DFT results

Al (Fm-3m) by r2SCAN -> mean atomic volume 15.9 Å³/atom [observed: volume = 16.60 Å³/atom (diffraction)]
B6P3AsSb2 (P3m1) by HSE06 -> mean atomic volume 14.0 Å³/atom
CaAlF5 (Immm), on the lattice of CaCoF5 by AM05 -> calculated band-gap energy 6.71 eV
mercury ruthenium phosphide (HgRu2P) (Cmcm) by LAK -> density of states within about 0.2 eV of the Fermi energy 0.715 states/eV per atom
HfTi3MoS10 (P3m1), on the lattice of HfTi3MoSe10 by r2SCAN+rVV10 -> calculated band-gap energy 0.00 eV
iridium cobalt silicide (IrCo3Si8) (Cmmm) by SevenNet-0 (machine-learned potential) -> B0 162 GPa
Y2NBi (P4/nmm), +2.25% shear strain between [100] and [001] by PET-MAD-S 1.6 (machine-learned potential) -> strain energy Es 0.734 meV atom⁻¹, shear stress 0.476 GPa
tin gold chloride (SnAu2Cl8) (P-1) by LMBJ (remark: doubtful) -> hole effective mass (harmonic mean over directions) 3.810 m_0
NbMo3 (Immm) by MACE-MPA-0 (machine-learned potential) (remark: without LO-TO splitting) -> highest phonon wavenumber at q = 0 (without LO–TO splitting) 264 cm^-1
C6H4INO (P2_1) by r2SCAN+D3(BJ) (remark: doubtful) -> hole effective mass (harmonic mean over directions) 4.023 m_0
hafnium selenide (HfSe) (P6_3/mmc), at the lattice parameters of TiSe by PBEsol -> avg. NN distance rNN 2.572 Å, average nearest-neighbor distance at the 6-coordinate Hf site 2.572 Å
La2FeHgO6 (R-3), R-3 order with 57% unlike pairs by r2SCAN -> unit-cell parameter a 5.891 Å, unit-cell edge length c 13.35 Å, D_calc 7.826 g/cc, avg. NN distance rNN 2.040 Å
Cs2HfCl4Br2 (C2/m) by PET-OMat-S (machine-learned potential) -> formation enthalpy -2.08 eV/atom
MnIn12 intermetallic (Im-3) by r2SCAN -> formation enthalpy 0.00 eV/atom
zinc manganese oxide (Zn3MnO4) (Pmmm) by HSE06 -> average electron effective mass 0.24 m_0
cesium ytterbium selenide (CsYbSe2) (P6_3/mmc) by PBE0 (remark: 4f levels left out) -> calculated band-gap energy 3.41 eV